DFT-r2SCAN gives CaIr2SiGe (100) (space group I4mm) (4.1 Å thick) a computed band gap Eg of 0.00 eV.
DFT-r2SCAN gives Co on the Ti site (Co_Ti) in L12 TiAl3 (1/8 substitution) a substitutional energy of 1.52 eV.
DFT-PBEsol predicts that the (11-20) surface of Zr3C (space group R-3m) (6.5 Å film) has a density of states N(E) averaged over approximately EF ± 0.2 eV of 1.148 states/eV per atom.
DFT-r2SCAN gives Ba5Sr4 (100) (space group I4/mmm) (14.3 Å thick) a mean distance to the closest neighbouring atom of 4.270 Å, a separation of the film's two opposite outermost atomic planes of 12.48 Å and a shortest interatomic distance of 4.212 Å.
r²SCAN+D3(BJ) gives S substituting for Se (site 2 of 4) in 6R-TaSe2 (space group R3m) (1 in 16) an a-axis lattice constant of 3.460 Å, a cell parameter along the c axis of 37.66 Å, an avg. dopant–NN distance (3 neighbors) of 2.437 Å and a relative change in volume per atom of -0.841 %.
TASK gives the (101) surface of Sr2Cu6As5 (space group I4/mmm) (8.2 Å film) a computed band gap Eg of 0.00 eV.
SOGGA gives Au4In2SnSb (space group I4/mmm) a density of states N(E) averaged over approximately EF ± 0.4 eV of 0.407 states/eV per atom.
DFT-r2SCAN gives CdScBi (space group P4/nmm) an a-axis lattice constant of 4.797 Å, a cell parameter along the c axis of 6.914 Å, a D_calc of 7.646 g cm⁻³, a mean distance to the closest neighbouring atom of 3.010 Å and an avg. distance from Sc to its 12 NNs of 3.199 Å.
DFT-r2SCAN gives a neutral Mo-on-Ta antisite (next to 8 Ta) in Ta7Mo (space group Im-3m) (32-atom cell) a density of states N(E) averaged over approximately EF ± 0.4 eV of 1.114 states/eV per atom.
DFT-r2SCAN predicts that FeIr8 (110) (space group I4/mmm) (11.4 Å thick) has a magnetic moment of 0.30 μ_B/atom.
r²SCAN+D3(BJ) predicts that a 2D form of W2S3Te (space group Cm) (layer count 3) has a cleavage energy of 0.56 J m⁻².
DFT-r2SCAN predicts that Ti on the Zr site (Ti_Zr) in Hf3Zr2Ge3 (space group P6_3/mcm) (1/8 substitution) has an a-axis lattice constant of 7.985 Å, a cell parameter along the c axis of 5.534 Å, an avg. dopant–NN distance (8 neighbors) of 2.772 Å and a relative change in volume per atom of -1.096 %.
DFT-PBEsol gives Cu3Au-type MnPt3 an a-axis lattice constant of 3.872 Å, a D_calc of 18.32 g cm⁻³, a mean distance to the closest neighbouring atom of 2.738 Å and an avg. distance from Mn to its 12 NNs of 2.738 Å. Experiment gives it a = 3.89 Å.
MACE-MPA-0 (machine-learned potential) predicts that La3CeCu2O8 (space group Amm2) has an E_f of -2.86 eV atom⁻¹.
DFT-PBEsol predicts that MoW6Al (space group C2/m) has an atomic volume of 15.5 Å3/atom.
DFT-PBEsol predicts that Ti2PdCu2Zn2 (space group R-3m) has a density of states N(E) averaged over approximately EF ± 0.2 eV of 0.467 states/eV per atom, a spin polarization near EF of 2.28 % and a largest single-site spin moment (m_max) of 0.421 Bohr magnetons.